Computed values

With r2SCAN, we obtain for Pb4SrSeS4 [#44] (remark: doubtful) an electron band mass of 0.40 m_e.
With PBEsol, we obtain for AgZn2Nb [#123] (on the lattice of NbAu2Ag) a bulk resistivity at room temperature of 19 micro-ohm cm.
Measurements on WSi2 (I4/mmm) find a highest zone-centre phonon of 450 cm⁻¹ (film, Raman scattering). Calculations on hexagonal tungsten disilicide [#180] (+0.5% uniaxial strain along [1-100]) with MACE-MPA-0 (machine-learned potential) (remark: without LO-TO splitting) yield a maximum zone-center phonon frequency (no LO-TO splitting) of 431 cm^-1.
Calculations on HgPdF6 [#148] with PBEsol yield a formation energy from the elements of -1.4 eV/atom.
With r2SCAN, we obtain for SnMnNa2STe3 [#8] (remark: without LO-TO splitting) a maximum zone-center phonon frequency (no LO-TO splitting) of 298 cm^-1.
With r2SCAN, we obtain for Rb2H2Te [#15] a lattice constant a of 10.60 angstrom, a unit-cell edge length b of 6.006 angstrom, a cell length c of 10.47 angstrom, a density ρ of 3.201 g/cm³, a mean nearest-neighbor separation of 2.425 angstrom and an angle between the a and c axes of the conventional cell of 110.7 °.
With PET-MAD-S 1.6 (machine-learned potential), we obtain for potassium hexafluoroplatinate(IV) [#225] a wavenumber of the lowest-lying optical phonon at the Brillouin zone centre (negative if imaginary) of 46.48 cm^-1.
With r2SCAN, we obtain for V4Ir [C2/m] a density ρ of 9.885 g/cm³, a mean nearest-neighbor separation of 2.517 angstrom, a lattice constant a of 12.03 angstrom, a unit-cell edge length b of 4.153 angstrom, a cell length c of 2.685 angstrom and an angle between the a and c axes of the conventional cell of 97.53 °.
With PBEsol, we obtain for orthorhombic lanthanum lutetium oxide (+2% uniaxial strain along [100]) a strain energy of 3.457 meV per atom and a σ (uniaxial, tension positive) of 3.885 GPa.
With LDA, we obtain for HgPbSSe [#186] (at 1 GPa) a mean atomic volume of 26 Å3/atom.
With r²SCAN+D3(BJ), we obtain for HfPt3S8 [P-3m1] (remark: without LO-TO splitting) a maximum zone-center phonon frequency (no LO-TO splitting) of 345 cm^-1.
Calculations on W2MoPt [P4/mmm] with SOGGA yield a mean atomic volume of 15 Å3/atom.
With r2SCAN, we obtain for CoVSi [#216] a formation energy from the elements of -0.5 eV/atom.
With PET-OMat-S (machine-learned potential), we obtain for HgRb2GeSe4 [#121] a Hill-averaged shear modulus GH of 7.57 GPa, a Young's modulus (Voigt–Reuss–Hill average) of 19.81 GPa, a C11 of 27.99 GPa, a C12 of 9.99 GPa, a C13 of 6.31 GPa and a C33 of 61.00 GPa.
With LAK, we obtain for AgCuHf [#107] a mean atomic volume of 18 Å3/atom.
With PBEsol, we obtain for ZnCaGe [#63] a DOS near EF (about ±0.4 eV) of 0.244 states/eV per atom and a highest Gamma-point phonon wavenumber of the calculated cell of 239.5 cm^-1.
Calculations on PtIrLa [#74] with PBEsol (remark: without LO-TO splitting) yield a maximum zone-center phonon frequency (no LO-TO splitting) of 209 cm^-1.
Calculations on ordered Mg0.5Cd0.5Te0.5S0.5 [#6] (+1.8% shear strain between [001] and [010]) with HSE06 yield a wavenumber of the lowest-lying optical phonon at the Brillouin zone centre (negative if imaginary) of 28.84 cm^-1.
Calculations on tin disulfide [#227] (+3.6% shear strain between [001] and [110]) with PBEsol yield a strain energy of 3.251 meV per atom and a shear stress of 1.250 GPa.
Calculations on B2NP [#115] (at 4 GPa) with PBEsol yield a wavenumber of the lowest-lying optical phonon at the Brillouin zone centre (negative if imaginary) of 396.9 cm^-1, a lattice thermal conductivity (κxx + κyy + κzz)/3 at 300 K of 153.5 W/m-K, a κ_lat ⊥ c at 300 K of 153.1 W/m-K, a κph ∥ c at 300 K of 154.3 W/m-K and a lattice thermal conductivity (κxx + κyy + κzz)/3 at 300 K with one isotope per element of 163.3 W/m-K.
Calculations on MgLa2TiO6 [C2/m] (+2.4% uniaxial strain along [001], other dimensions held) with HISS yield a calculated Eg^dir of 5.654 eV.
With HSE06, we obtain for Sn3Si5GeC3 [Cm] (+1.5% biaxial strain in the (001) plane) a calculated Eg^dir of 0.203 eV, a strain energy of 6.455 meV per atom and an average in-plane stress (σxx + σyy)/2 (tensile > 0) of 3.706 GPa.
Calculations on AlNiMo [#187] with HSE06 yield a calculated Eg of 0.0 eV.
Calculations on Si3Ge5 [Pmm2] with HSE06 yield a calculated Eg^dir of 1.165 eV.